We ran r²SCAN+rVV10 on wolframite-type NiMoO4 (remark: not the ground state) and found that its maximum atom-resolved spin moment is 1.669 μ_B. When NiMoO4 (C2/m) is measured, the ordered moment is 1.45 μB (for Ni, 1.5 K, neutron powder diffraction).
We ran HSE06 hybrid DFT on orthorhombic Zr-Pd-Au compound ZrPd3Au2 (space group Cmmm) (-1% (001) biaxial strain) and found that its frequency of the lowest Γ-point optical mode (negative values denote imaginary frequencies) is 83.30 cm^-1.
We ran HSE06 hybrid DFT on orthorhombic cesium gold iodide Cs3Au2I (space group Immm) and found that its theoretical energy gap is 3.24 eV.
When tetragonal Li-In compound LiIn5 (space group P4/mmm) is calculated with PET-OMat-S (machine-learned potential), the stiffness matrix element C44 is 8.67 GPa, the ν (Hill average) is 0.385, the v_L (polycrystal) is 2.606 km s⁻¹, the polycrystalline transverse sound velocity is 1.126 km s⁻¹ and the Debye temperature derived from elastic moduli is 129.6 K.
When trigonal rubidium lithium zirconium fluoride RbLiZrF6 (space group P312) (in the CsLiZrF6 lattice) is calculated with r2SCAN meta-GGA, the frequency of the lowest Γ-point optical mode (negative values denote imaginary frequencies) is 50.17 cm^-1, the mean high-frequency relative permittivity is 1.875, the long-wavelength refractive index n_∞ averaged over polarisation directions is 1.369 and the extraordinary minus ordinary refractive index is -0.019.
We ran PBEsol+SOC on cubic BaSrCoNiO6 (space group F-43m) and found that its theoretical energy gap is 0.00 eV.
When triclinic Ga2Si2S3O3 (space group P1) (in the Al2Si2S3O3 lattice) is calculated with r²SCAN+D3(BJ)-ATM, the mean high-frequency relative permittivity is 5.576 and the long-wavelength refractive index n_∞ averaged over polarisation directions is 2.361.
We ran HSE06 hybrid DFT on orthorhombic K3Na6As2P (space group Immm) (-1.5% (010) biaxial strain) and found that its lattice constant a is 5.095 Å, its unit cell dimension b is 7.396 Å, its c is 15.27 Å, its ρ is 2.517 g/cm^3, its average nearest-neighbor distance is 3.122 Å and its min. K–1NN distance is 3.129 Å.
We ran r²SCAN+D3(BJ)-ATM on CsCl-type VRu and found that its atomic volume is 13.2 Å3/atom. When VRu (Pm-3m) is measured, the volume is 13.50 Å³/atom (diffraction).
We ran PBE0-1/3+SOC on tetragonal ScBi2O4Br (space group P4/mmm) and found that its theoretical direct band gap is 3.927 eV.
When orthorhombic RbPSSe2 (space group Immm) is calculated with r²SCAN+SOC, the atomic volume is 31.0 Å3/atom.
When A-type Y2O3 (space group P-3m1) (+2.4% biaxial strain in the (0001) plane) is calculated with DD-r²SCANH, the theoretical direct band gap is 7.074 eV. As measured, unstrained Y2O3 (Ia-3) has a band gap of 5.6 eV (approximate value).
When BaSnTeO6 (space group P-6c2) is calculated with SevenNet-l3i5 (machine-learned potential), the G_VRH is 34.34 GPa, the Young's modulus (Voigt–Reuss–Hill average) is 90.18 GPa, the stiffness matrix element C11 is 173.6 GPa, the stiffness matrix element C12 is 91.69 GPa, the stiffness matrix element C13 is 39.10 GPa and the stiffness matrix element C33 is 94.27 GPa.
We ran r2SCAN meta-GGA on Ag2ZnSiSe4 (space group Pc) and found that its Debye temperature derived from elastic moduli is 209.0 K.
When trigonal Hg2Zn4S3Se3 (space group P3m1) (-2% uniaxial strain parallel to [0001]) is calculated with Stillinger-Weber (force field) (remark: without LO-TO splitting), the highest Γ-point phonon frequency is 453 cm^-1.
When hexagonal magnesium cadmium boride Mg3CdB8 (space group P6/mmm) is calculated with HSE06 hybrid DFT, the atomic volume is 9.9 Å3/atom.
When tetragonal cadmium mercury zinc telluride CdHgZn2Te4 (space group P-42m) is calculated with r2SCAN meta-GGA, the conduction-band effective mass is 0.07 m₀.
We ran MACE-MPA-0 (machine-learned potential) on B1 PbSe (under +3% shear between [110] and [001]) and found that its elastic strain energy is 1.217 meV/atom and its stress in shear is 0.430 GPa.
When tetragonal cadmium arsenide CdAs2 (space group I4122) (-1.5% uniaxial strain parallel to [110]) is calculated with PET-OMat-S (machine-learned potential), the frequency of the lowest Γ-point optical mode (negative values denote imaginary frequencies) is 45.59 cm^-1.
We ran DFT (PBEsol) on tetragonal Re-Pd compound RePd8 (space group I4/mmm) and found that its frequency of the lowest Γ-point optical mode (negative values denote imaginary frequencies) is 110.3 cm^-1.
When orthorhombic Hf3CP2 (space group Immm) is calculated with MACE-MPA-0 (machine-learned potential), the atomic volume is 15.9 Å3/atom.
We ran HSE06 hybrid DFT on tetragonal Ta-Mo compound TaMo4 (space group I4/m) (+3.6% (001) biaxial strain, out-of-plane dimension fixed) and found that its theoretical energy gap is 0.00 eV.
When monoclinic MgSbO2F (space group P21/m) (-2% uniaxial strain parallel to [001]) is calculated with vdW-DF, the elastic strain energy is 1.019 meV/atom and the σ_uniaxial (tensile > 0) is -1.089 GPa.
We ran HSE06 hybrid DFT on tetragonal copper indium aluminum telluride CuIn4AlTe8 (space group P-42m) and found that its atomic volume is 34.4 Å3/atom.
We ran r2SCAN meta-GGA on hexagonal tantalum ruthenium vanadium nitride Ta3RuV2N6 (space group P-6) and found that its atomic volume is 10.6 Å3/atom.
When Ca2CN2I2 (space group C2/m) is calculated with DFT (PBEsol), the B_0 is 16 GPa.
When orthorhombic calcium magnesium vanadium oxide Ca2MgVO4 (space group Cmmm) is calculated with HSE06 hybrid DFT (remark: not the ground state), the E_f is -2.69 eV/atom.
When MgBeSn2P2As2 (space group P1) (+2% biaxial strain in the (001) plane) is calculated with DFT (PBEsol), the elastic strain energy is 5.009 meV/atom and the average in-plane normal stress (+ tensile, − compressive) is 1.685 GPa.
We ran N12 on rhombohedral Ir4Sb3AsSe4 (space group R3) and found that its conduction-band effective mass is 0.34 m₀.
We ran MACE-MPA-0 (machine-learned potential) on tetragonal Nd2PSb (space group P4/mmm) (remark: not the ground state) and found that its B_0 is 62 GPa.
When orthorhombic lead oxide PbO2 (space group Pnnm) (at p = 3 GPa) is calculated with DFT-LDA, the theoretical direct band gap is 0.422 eV.
When BaTiAs2 (space group P63/mmc) (+1.2% biaxial strain in the (0001) plane) is calculated with r2SCAN meta-GGA, the out-of-plane strain normal to (0001) is -0.876 %.